Calculated properties

When BaSeO₄ in I4₁/amd is calculated with evGW@r2SCAN, the calculated smallest valence-to-conduction band gap at the same k-point is 8.050 eV.
When Na₃Li₃TePo₂ in Imm2 is calculated with LC-ωPBE, the calculated E_gap is 6.70 eV.
When Te in R-3 is calculated with DFT-r2SCAN (remark: without LO-TO splitting), the ω_max(Γ) is 140 1/cm. In the lab, Te (P3221) shows a highest zone-centre phonon of 141 cm⁻¹ (Raman at room temperature).
We ran r2SCAN+D3(BJ)-ATM on Na₂MgSnSe₄ in I4̄ and found that its ε_s is 7.8.
We ran DFT-r2SCAN on Nb2Mo3Al in R-3m and found that its atomic volume is 16.7 Å^3/atom.
When ScTaO₄ in C2/c is calculated with DFT-PBEsol (remark: without LO-TO splitting), the ω_max(Γ) is 804 1/cm.
When LaAg₂Zn in R3̄m is calculated with DFT-PBEsol, the lowest ω_opt(Γ) (< 0 if imaginary) is 33.63 1/cm, the phonon-limited basal-plane resistivity at 300 K is 28.68 μΩ·cm, the ρ_c (phonon-limited, 300 K) is 97.60 μΩ·cm, the λ is 0.786 and the 300 K electron mean free path is 3.388 nm.
We ran DFT-r2SCAN on VTi₃C₄ in Cmmm and found that its DOS within ~0.2 eV of E_F is 0.299 states/eV per atom.
When VB in I4₁/amd is calculated with DFT-HSE06 (remark: doubtful: it includes the strain energy of another functional's geometry), the E_f is -0.99 eV/atom. When VB (Cmcm) is measured, the formation enthalpy is -138.49 kJ/mol (298 K).
We ran PET-OMAD-S (machine-learned potential) on TiNbVW in F4̄3m (ε_biax = +1.5% in the (001) plane) (remark: without LO-TO splitting) and found that its ω_max(Γ) is 259 1/cm.
When LN-type ZnTiO₃ (+1.6% uniaxial deformation along [11̄00], cell otherwise fixed) is calculated with DFT-r2SCAN, the lowest ω_opt(Γ) (< 0 if imaginary) is 122.0 1/cm, the ⟨ε_∞⟩ is 5.499 and the static refractive index n(0) averaged over directions is 2.345.
We ran PET-OMAD-S (machine-learned potential) on Cd₂TiSe₂S₂ in Fmm2 and found that its E_f is -0.73 eV/atom.
We ran HSE12s on B₄N₂AsP in Pm and found that its atomic volume is 8.9 Å^3/atom.
When SrCuGe3 in I4mm is calculated with PET-OMat-S (machine-learned potential), the lowest ω_opt(Γ) (< 0 if imaginary) is 89.64 1/cm.
When Cd₃SbClI₂ in Pm is calculated with rSCAN (remark: doubtful: it includes the strain energy of another functional's geometry), the E_f is -0.67 eV/atom.
We ran r2SCAN+rVV10 on Al₂Co in P4/mmm and found that its DOS within ~0.4 eV of E_F is 0.393 states/eV per atom.